DFT results

* monoclinic Zr5Ti7O24 in Pc, monoclinic: G0W0 from r2SCAN, before the exciton one-shot GW bandgap before subtracting the exciton binding energy 5.04 eV
* cubic MnNi7 in Fm-3m, cubic: r2SCAN crystal density 8.92 g/cc, decomposition energy (negative if stable) 17 meV/atom, cohesive energy Ec 4.56 eV/atom, DOS(EF) 0.92 per eV per atom
* orthorhombic Lu2ZrO5 in Cmcm, orthorhombic: HSE06 calculated minimum direct energy gap 5.97 eV, bandgap calculated with spin–orbit coupling (SOC) 5.78 eV
* orthorhombic YMnO3 in Pnma: r2SCAN+U mean atomic volume 11.4 Å3/atom; vs measured: YMnO3 (P63cm): volume 12.41 Å³/atom (293 K, diffraction)
* ZnBeSe2 in I-42d: B3LYP mean atomic volume 20.6 Å3/atom
* hexagonal YZnGe in P63/mmc, hexagonal: r2SCAN mean atomic volume 20.1 Å3/atom
* rhombohedral La4Ti3O12 in R-3, rhombohedral: r2SCAN+rVV10 calculated bandgap 3.42 eV; vs measured: band gap 3.9 eV (powder, diffuse reflectance)
* orthorhombic CsBeAsO4 in Pna21, orthorhombic: TASK calculated TASK band gap indirectness (E_dir − Eg) 0.00 eV
* CdBe15Se8S8 in Fmm2: r2SCANh net magnetic moment μ 0.00 Bohr magnetons per atom
* orthorhombic Ca2AgAu2 in Immm, orthorhombic: r2SCAN mean atomic volume 23.5 Å3/atom
* α-dibismuth trimolybdenum dodecaoxide, metal: Li, role: anode: r2SCAN mean discharge potential against lithium with a lower cut-off of 0.05 V 1.46 V, specific capacity for lithium down to 0.05 V 896 mAh/g, volume change on Li uptake down to 0.05 V 109 %
* tetragonal CeNiSb2 in P4/nmm, tetragonal: r2SCAN+rVV10 calculated bandgap 0.00 eV
* orthorhombic MgPtIn(012) surface in Pnma, orthorhombic: r2SCAN+rVV10 work function Φ 3.96 eV
* PdGa15Ge4Sb8Te4 in Cm: r2SCAN+rVV10 mean atomic volume 27.1 Å3/atom
* α-Ti in P63/mmc, (0001) surface: the study of adsorption in HSE06 (starting from r2SCAN's structures) adsorption energy E_ads of OH calculated with the HSE06 hybrid functional -2.74 eV
* orthorhombic BaCuScTe3(001) surface in Cmcm, orthorhombic: r2SCAN γ_surf 0.43 J m⁻²
* tetragonal Ti3Cu4 in I4/mmm, tetragonal: PBEsol mean atomic volume 13.4 Å3/atom; vs measured: volume 13.86 Å³/atom (diffraction)
* iron(II) orthosilicate spinel(01-12) surface, on: cation: r2SCAN+U CO adsorption energy at a metal or metalloid cation site -0.64 eV
* AgMg15S16 in I4/mmm: r2SCANh largest site-resolved magnetic moment 0.26 μ_B, magnetization 0.00 T
* chalcopyrite cadmium silicon diarsenide: NEVPT2 ligand-field excitation energy to the ⁴T_1(F) state of cobalt(II) 0.862 eV, Co²⁺ ⁴T_1(P) band position 2.37 eV
* Ga7Sn8MoF40 in P-1: r2SCAN (remark: the magnetic order is undecided) net magnetic moment μ 0.05 Bohr magnetons per atom
* orthorhombic Cs2NiSb2(010) surface in Cmcm, orthorhombic: the study of adsorption in HSE06+D4 (starting from r2SCAN's structures) E_ads of CO (HSE06+D4) -0.25 eV
* monoclinic Mg2ZnTe3 in Cc, monoclinic, F interstitial: r2SCAN+rVV10 (remark: may include the filling of a band) binding energy (BE) of one additional F atom 3.18 eV
* monoclinic Cu2HgIn2S5 in Cm, monoclinic: HSE06+D3 calculated minimum direct energy gap 0.89 eV, bandgap calculated with spin–orbit coupling (SOC) 0.89 eV, crystal density 5.56 g/cc, decomposition energy (negative if stable) 12 meV/atom